Calculated properties

[HSE06@PBE] cubic ZrO2 (space group Fm-3m): computed smallest direct gap = 5.713 eV [experiment: ZrO2 (monoclinic, P21/c): smallest direct gap 5.3 eV (electron energy loss spectroscopy)]
[GW (G0W0@PBEsol)] rhombohedral ordered Mg0.5Zn0.5O (space group R-3m), -4.5% biaxial strain in the (0001) plane, other dimensions held: computed smallest direct gap = 5.758 eV [experiment: Mg0.5Zn0.5O (alloy, P63mc): band gap 4.5 eV (film)]
[DFT (PBEsol)] monoclinic lithium metaborate: computed smallest direct gap = 5.518 eV [experiment: optical gap 7.56 eV (vacuum-UV transmission cutoff)]
[PBE+D3(BJ)] monoclinic ordered InGa0.5Al0.5O3 (space group Cm), +1% biaxial strain in the (001) plane: computed smallest direct gap = 1.589 eV
[HSE06@PBE] orthorhombic ordered W0.5Mo0.5O3 (space group Pmm2), +3% uniaxial strain along [100], other dimensions held: computed smallest direct gap = 2.400 eV
[DFT (PBE)] In2GaAlN4 (space group Pm), +5.4% shear strain between [001] and [010]: computed smallest direct gap = 0.745 eV
[DFT (r2SCAN)] orthorhombic perovskite rubidium niobate: computed smallest direct gap = 3.421 eV
[HSE06@PBE] hexagonal lanthana (space group P-3m1), +2.25% biaxial strain in the (0001) plane: computed smallest direct gap = 5.846 eV [experiment: La2O3 (C-form, Ia-3): optical gap 5.6 eV (film, onset of strong absorption, UV absorption edge)]
[GW (G0W0@PBE)] trigonal MgCdZnTe3 (space group P3m1): computed smallest direct gap = 1.716 eV
[DFT (PBE)] rhombohedral ordered MnS0.5Se0.5 (space group R-3m), +1.5% biaxial strain in the (0001) plane: computed smallest direct gap = 0.958 eV
[DFT (r2SCAN)] tetragonal ordered Rb0.6Na0.4Br (space group I4/mmm), on the lattice of K3Na2Br5: computed smallest direct gap = 4.801 eV
[HSE06@PBE] hexagonal cadmium sulphide (space group P63mc), on the lattice of CdSe: computed smallest direct gap = 1.601 eV [experiment: unstrained CdS (P63mc): band gap 2.4 eV (295 K)]
[PBE0@PBE] ordered PbS0.5Se0.5, freestanding sheet, -0.75% biaxial strain in its plane: computed smallest direct gap = 2.257 eV
[optB88-vdW] monoclinic InSbSeTe2 (space group Cm) (remark: doubtful: the gap is so narrow that the bands may be crossed or inverted): computed smallest direct gap = 0.419 eV
[B3LYP] CuAu-I-type GaSb0.5As0.5, +0.75% biaxial strain in the (100) plane (remark: doubtful: the run may have ended in a false, metastable or unconverged electronic or spin state): computed smallest direct gap = 0.158 eV [experiment: unstrained GaSb0.5As0.5 (alloy, F-43m): band gap 0.81 eV]
[DFT (PBE)] PbZnSe2 (space group P3m1): computed smallest direct gap = 1.326 eV
[hybrid DFT (HSE06)] trigonal ordered Mg0.125Zn0.875O (space group P3m1): computed smallest direct gap = 2.545 eV
[DFT (PBE)] GaAlS3 (space group Cm): computed smallest direct gap = 1.236 eV
[HSE06@PBE] thortveitite-type indium germanate, at 15 GPa: computed smallest direct gap = 4.364 eV [experiment: In2Ge2O7 (C2/m) at ambient pressure: band gap 4.43 eV]
[DFT (r2SCAN)] C (space group R-3): computed smallest direct gap = 4.983 eV [experiment: C (diamond, Fd-3m): smallest direct gap 7.4 eV (300 K)]
[hybrid DFT (HSE06)] In3GaAs4 (space group R3m), +0.8% biaxial strain in the (0001) plane: computed smallest direct gap = 0.318 eV [experiment: unstrained In3GaAs4 (alloy, F-43m): band gap 0.57 eV (13 K, photoluminescence)]
[HSE06@PBE] trigonal ordered Mg0.5Cd0.5Se (space group P3m1): computed smallest direct gap = 2.097 eV
[GLLB-SC] rock-salt SrTe (space group Fm-3m): computed smallest direct gap = 4.047 eV [experiment: smallest direct gap 3.6 eV (optical spectroscopy)]
[hybrid DFT (HSE06)] HfTiCl8 (space group P2): computed smallest direct gap = 3.744 eV
[DFT (LDA)] monoclinic CSnO4 (space group C2): computed smallest direct gap = 1.873 eV
[HSE06@PBE] Li4Hg2SiGeO8 (space group Pm): computed smallest direct gap = 3.434 eV
[hybrid DFT (HSE06)] orthorhombic ordered Si0.5Ge0.5 (space group Pmma), -2% biaxial strain in the (010) plane (remark: doubtful: the step to a band edge, which was taken from another method's bands, may not hold here): computed smallest direct gap = 0.825 eV
[PBEsol+D3(BJ)] hexagonal ordered Ge0.5Si0.5C (space group P-6m2), +1.5% biaxial strain in the (0001) plane, other dimensions held: computed smallest direct gap = 1.302 eV
[hybrid DFT (HSE06)] trigonal ZrSnSe4 (space group P-3m1): computed smallest direct gap = 1.686 eV
[DFT (PBE)] tetragonal LaOF (space group P4/nmm): computed smallest direct gap = 4.966 eV
[HSE06@PBE] rhombohedral ordered Rb0.5Li0.5TaO3 (space group R32): computed smallest direct gap = 4.150 eV
[rev-vdW-DF2] orthorhombic Ge2NBr (space group Pmn21), on the lattice of Ge2NCl: computed smallest direct gap = 0.851 eV